compound	space group	case	theory	result	experimental value
MoS₂Se₂Ta	P6̄m2	-	r²SCAN+rVV10	bare conduction-electron plasma energy E_p 1.90 eV; lowest unscreened intraband plasma energy over electric-field directions 0.93 eV; lowest plasmon energy 21.84 eV; interband absorption edge 0.57 eV; absorptance averaged over the solar spectrum in the opaque limit 67 %; daylight transmittance of a 10 nm film 44 %	-
Ir₄Sn₆Y	I4̄2m	119Sn Mössbauer spectrum	r²SCAN	⟨δ⟩ relative to CaSnO₃ or SnO₂ 1.70 mm/s	-
ordered Mg₀.₉₃₇₅Zn₀.₀₆₂₅	P6̄m2	-	r²SCAN	shear modulus 23.7 GPa; elastic modulus (E) 59.6 GPa; ν 0.26; D_calc 2.04 g/cm3; inverse volume compressibility 40.9 GPa; A_U 0.10	-
YTaO4	P21/c	-	r²SCAN	energy above hull (E_hull) 21 meV per atom; cohesive energy 7.45 eV atom⁻¹; D_calc 7.44 g/cm3; SOC-corrected formation energy -3.540 eV atom⁻¹	YTaO4 (M' monoclinic, P2/c): formation enthalpy = -2067 kJ/mol (powder, 298 K, oxide melt solution calorimetry with literature oxide enthalpies); YTaO4 (phase not stated): density = 7.5 g/cm³ (Nb-activated phosphor)
CsRb2AuO2	Pnma	-	r²SCAN+rVV10	Au–O nearest-neighbor distance 2.00 Å; Cs–O nearest-neighbor distance 2.74 Å; Rb–O nearest-neighbor distance 2.82 Å	-
zeolite Li-ABW (LiAlSiO₄·H₂O)	-	-	r²SCAN shifted to the HSE06 gap	index of refraction along a at a wavelength of 589 nm 1.51; RI at 589 nm (along b) 1.51; c-axis refractive index at 589 nm 1.53	-
Ge₃Ni₇	C2/m	-	r²SCAN	intraband plasma frequency 3.81 eV; root-mean-square Fermi velocity 3.64 ×10⁵ m/s; λ × ρ_0 13.4 ×10⁻¹⁶ Ω m²; lowest free-carrier plasma energy 2.96 eV; maximum plasma frequency 4.68 eV; ρ × λ (best axis) 9.95 ×10⁻¹⁶ Ω m²	-
Co2NiInN	P4/mmm	-	r²SCAN	mean Co Bader volume 10.8 Å3; mean Ni Bader volume 10.8 Å3; mean In Bader volume 15.7 Å3; mean N Bader volume 8.1 Å3	-
Hf₄N₅	I4/m	-	r²SCAN	5d-projected electron count per Hf site in the occupied bands 2.1; E_F-referenced center of mass of the occupied Hf 5d partial DOS -4.80 eV; 2p-projected electron count per N site in the occupied bands 4.1; E_F-referenced center of mass of the occupied N 2p partial DOS -4.54 eV	-
Br₃GaGe	Cmcm	-	r²SCAN+rVV10 shifted to the HSE06 gap	n_∞ 2.57; optical dielectric constant 6.63; refractive index at 589 nm 2.82; birefringence Δn at long wavelengths 0.099; double refraction for 589 nm light 0.134; direct absorption onset at α = 1 μm⁻¹ 2.82 eV	-
C₈H₇BrN₂	P2₁/c	-	HSE	theoretical E_g^dir 3.81 eV; theoretical electronic band gap E_g with SOC included 3.81 eV	-
delta-plutonium	-	-	r²SCAN	max. atomic-sphere spin moment m_s 4.83 Bohr magnetons	-